First-principles data

compound	symmetry	case	functional	result	expt.
KYS2	R-3m	pressure: 2 GPa	HSE06@PBE	calculated minimum vertical band gap 4.021 eV	-
epsilon-TiH2	-	-	GGA-PBE	elastic tensor component C13 116.2 GPa; elastic tensor component C33 163.9 GPa; elastic tensor component C44 16.54 GPa; Drude ħω_p (rms average over x, y and z) 3.103 eV; Drude plasma frequency for light polarized in the basal plane 3.019 eV; Drude plasma frequency for light polarized along c 3.262 eV	-
KLiTe	P4/nmm	-	r²SCAN	mean atomic volume 30.1 Å3/atom	volume = 30.12 Å³/atom (diffraction)
Ti2HfCN2	I4/mmm	-	r²SCAN	wavenumber of the lowest-lying optical phonon at the Brillouin zone centre (negative if imaginary) 188.3 cm-1	-
zinc-blende AlAs	F-43m	-1.6% biaxial strain in the (110) plane	PET-OMat-S (machine-learned potential)	mean atomic volume 23.0 Å3/atom	unstrained AlAs (F-43m): volume = 22.67 Å³/atom (diffraction)
Pt2Si	I4/mmm	shear strain of +2.25% between the [100] and [001] directions	WC	N(E) within ~0.2 eV of E_F 0.249 states/eV per atom; Fermi velocity averaged over the Fermi surface 10.48 10⁵ m/s	-
SrGaGeH	P3m1	same cell size and shape as BaGaGeH	GGA-PBEsol	average nearest-neighbor distance ⟨d_NN⟩ 2.154 Å; Sr-site bond length averaged over the 3 nearest neighbours 2.536 Å	-
rock-salt ScN	Fm-3m	+2% uniaxial strain along [001]	GGA-PBE	mean atomic volume 11.6 Å3/atom	unstrained ScN (Fm-3m): volume = 11.46 Å³/atom (diffraction)